{"compound": "MnCoSb4", "space_group": "#10", "system": "-1% [100] uniaxial strain", "method": "PBEsol", "V/N [A^3/atom]": 20.2}
{"compound": "1T-tin(IV) selenide", "system": "biaxially strained by +2% in the (0001) plane", "method": "PBE+D3(BJ)", "V/N [A^3/atom]": 25.8, "observed": "unstrained SnSe2 (P-3m1): volume = 25.74 Å³/atom (diffraction)"}
{"compound": "Sc2PtPdBi2", "space_group": "#160", "method": "RPBE", "V/N [A^3/atom]": 23.7}
{"compound": "TaHf2C2Si", "space_group": "P3m1", "method": "PET-OMat-S (machine-learned potential)", "V/N [A^3/atom]": 14.0}
{"compound": "Mg4ZnO5", "space_group": "#87", "system": "biaxially strained by +1% in the (001) plane", "method": "rigid-ion Morse (force field)", "V/N [A^3/atom]": 9.6}
{"compound": "MgZnSn2O6", "space_group": "#26", "method": "SevenNet-l3i5+D3(BJ) (machine-learned potential)", "V/N [A^3/atom]": 11.2}
{"compound": "TaNbO5", "space_group": "#63", "method": "PET-OMat-S (machine-learned potential)", "V/N [A^3/atom]": 19.5}
{"compound": "CoAg2Al3", "space_group": "#156", "system": "-1% [1-100] uniaxial strain", "method": "PBE", "V/N [A^3/atom]": 15.4}
{"compound": "ZrSn3S8", "space_group": "#166", "method": "PBE", "V/N [A^3/atom]": 24.5}
{"compound": "GeSi3", "space_group": "P3m1", "method": "PET-MAD-S 1.6 (machine-learned potential)", "V/N [A^3/atom]": 20.8}
{"compound": "Ti2Nb2CoRu3", "space_group": "#69", "system": "biaxially strained by -0.75% in the (100) plane", "method": "PET-OMat-S (machine-learned potential)", "V/N [A^3/atom]": 15.1}
{"compound": "AlPO4 (aluminum orthophosphate)", "space_group": "#4", "method": "PBEsol", "V/N [A^3/atom]": 15.9, "observed": "AlPO4 (P3221): volume = 12.88 Å³/atom (298 K, diffraction)"}
{"compound": "CSi4", "space_group": "#166", "method": "GFN1-xTB (tight binding)", "V/N [A^3/atom]": 17.5}
{"compound": "GaAlNAs", "space_group": "#25", "method": "PBEsol", "V/N [A^3/atom]": 16.0}
{"compound": "InGa2AlO6", "space_group": "Cm", "method": "PBE", "V/N [A^3/atom]": 11.7}
{"compound": "YLuSi2O7", "space_group": "#12", "system": "biaxially strained by -0.5% in the (100) plane", "method": "r²SCAN", "V/N [A^3/atom]": 12.8}